According to PET-OMat-S (machine-learned potential), MnPt7 in Cmmm has a wavenumber of the lowest-lying optical phonon at the Brillouin zone centre (negative if imaginary) of 71.70 1/cm.
According to PET-MAD-S 1.6 (machine-learned potential), In4BSb5 in R-3m, no. 166 (remark: without LO-TO splitting) has a highest-frequency Γ mode without LO–TO splitting of 192 1/cm.
According to PET-OMat-S (machine-learned potential), Al4SnSiTe2 in I-4, no. 82 (remark: without LO-TO splitting) has a highest-frequency Γ mode without LO–TO splitting of 416 1/cm.
According to PET-OMat-S (machine-learned potential), Ga2AlB2N5 in R3m (at 9 GPa) has a cell volume per atom of 8.8 Å^3/atom.
According to r2SCAN+rVV10, Ta2VSnSe8 in P3m1 has a mean density of states in a window of roughly ±0.4 eV centred on EF of 0.447 states/eV per atom, a spin polarization near the Fermi level of 34.21 % and a highest spin moment of any atom of 1.471 μB.
According to r2SCAN+D3(BJ), N2S7 in P-1 has an electron band mass of 1.69 m_0.
According to HSE06, orthorhombic perovskite SrZrO3 in Pnma, no. 62 (biaxially strained by +2% in the (100) plane) has an electron band mass of 0.62 m_0.
According to rSCAN, PdCuAsO in P4/nmm, no. 129 (remark: doubtful: it includes the strain energy of another functional's geometry) has an E_f of -0.36 eV per atom.
At the r2SCAN+D3(BJ) level, C3H5N3O8 in Cmc21 (-1.5% biaxial strain in the (001) plane, other dimensions held) shows a strain energy Es of 0.634 meV atom⁻¹ and an average in-plane normal stress (+ tensile, − compressive) of -0.717 GPa.
According to PET-OMat-S (machine-learned potential), IrCu7 in P4/mmm, no. 123 has a wavenumber of the lowest-lying optical phonon at the Brillouin zone centre (negative if imaginary) of 105.9 1/cm.
At the PET-OMat-S (machine-learned potential) level, Ba2AuCuAs2 in P-6m2, no. 187 (under 4 GPa) shows a cell volume per atom of 25.4 Å^3/atom.
At the PBEsol level, Na3PSe4 in Pmn2_1, no. 31 shows a cell volume per atom of 29.6 Å^3/atom.
At the PET-OMat-S (machine-learned potential) level, FeCoNi3 in R3m shows a bulk elastic modulus of 173 GPa.
According to GW (G₀W₀@HSE06), CsNa2TaSe3O in Cm, no. 8 (under 3 GPa) has a computed Eg of 4.63 eV.
According to optB88-vdW, CdPbTe2 in P4/mmm, no. 123 has a bulk elastic modulus of 45 GPa.
According to MS-B86bl, V4RhPt in F-43m, no. 216 (+3.6% equibiaxial strain in (001), other strain components zero) has a computed Eg of 0.00 eV.
According to LDA, Si2C3 in R3m, no. 160 (under 2 GPa) (remark: doubtful: the cell's symmetry or starting geometry may have kept it from a lower structure) has a mean density of states in a window of roughly ±0.2 eV centred on EF of 0.135 states/eV per atom.
In the lab, unstrained GeO2 (rutile, P42/mnm) shows a band gap of 4.6 eV (single crystal, spectroscopic ellipsometry). At the r²SCAN level, GeO2 in C2/m, no. 12 (under uniaxial strain of +0.5% in the [001] direction) shows a computed lowest direct band-gap energy E_dir of 4.380 eV.
At the SevenNet-l3i5 (machine-learned potential) level, Zr12AlGaO2 in R-3, no. 148 (biaxially strained by +1% in the (0001) plane) shows a cell volume per atom of 20.3 Å^3/atom.
According to LDA, Sn8S3Se4Te in P4/mmm (on the lattice of Pb8S3Se4Te) has a computed Eg of 0.00 eV.
Experiment gives unstrained Li3TaO4 (C2/c) a smallest direct gap of 4.85 eV (diffuse reflectance). At the HSE06 level, β-Li3TaO4 in C2/c, no. 15 (under uniaxial strain of -3% in the [100] direction) shows a computed Eg of 6.24 eV.
According to HSE06, K5AgO2Se in P4/mmm, no. 123 (+2% strain along the [001] axis, no transverse cell relaxation) has a mean nearest-neighbour distance of 2.551 Å, a minimum first-shell distance around O of 2.023 Å and a d_max from O to its first coordination shell of 2.023 Å.
At the r2SCANh level, ZrGeO4 in R-3m (on the lattice of ZrTiO4) shows a computed Eg of 2.82 eV.
According to r²SCAN, VCr2GaB4 in Pmmm has a crystallographic density Dx of 6.359 g/cc, a mean nearest-neighbour distance of 1.960 Å, an a of 2.944 Å and a lattice parameter b of 2.955 Å.